Simulation summary

compound; symmetry; system; method; result; experiment
t-HfO2; -; at a (001) biaxial strain of -2%; DFT (PBEsol); "lattice parameter along the a axis 3.481 Å; c-axis lattice parameter 5.180 Å"; -
γ-InSe; R3m; -; PBE+D3(BJ); "lattice parameter along the a axis 4.038 Å; c-axis lattice parameter 24.90 Å"; a = 4.001 Å (γ, single crystal)
ordered Ga0.25Al0.75As; Pm, no. 6; -; DFT (PBE); "lattice parameter along the a axis 7.024 Å; unit cell dimension b 4.059 Å; c-axis lattice parameter 13.45 Å"; -
AlInCu2O4; P-3m1, no. 164; -; DFT (PBEsol); "lattice parameter along the a axis 3.060 Å; c-axis lattice parameter 11.52 Å; crystallographic density Dx 5.916 g/cc; mean nearest-neighbour distance 1.891 Å; shortest nearest-neighbor distance 1.833 Å"; -
Ga4N2PAs; P3m1, no. 156; Cd substitutional on Ga (next to 4 N), Cd doping level: 25%; DFT (PBE); "lattice parameter along the a axis 3.601 Å; c-axis lattice parameter 12.66 Å; average of the 4 shortest interatomic distances from the doping site 2.259 Å; volumetric strain based on volume per atom 6.655 %"; -
ZrSe2; P21/c; -; r2SCAN meta-GGA; "lattice parameter along the a axis 6.452 Å; unit cell dimension b 6.721 Å; c-axis lattice parameter 6.678 Å; conventional unit cell angle β 99.28 degrees"; -
Al2CuIr; Pmmm, no. 47; at a (100) biaxial strain of -3%; DFT (PBE); "lattice parameter along the a axis 2.907 Å; unit cell dimension b 3.158 Å; c-axis lattice parameter 5.851 Å"; -
KCNS; Pbcm; -; r2SCAN meta-GGA; "lattice parameter along the a axis 6.700 Å; unit cell dimension b 6.662 Å; c-axis lattice parameter 7.515 Å"; a = 6.66, b = 6.635, c = 7.58 Å (diffraction, on the paper's own axes)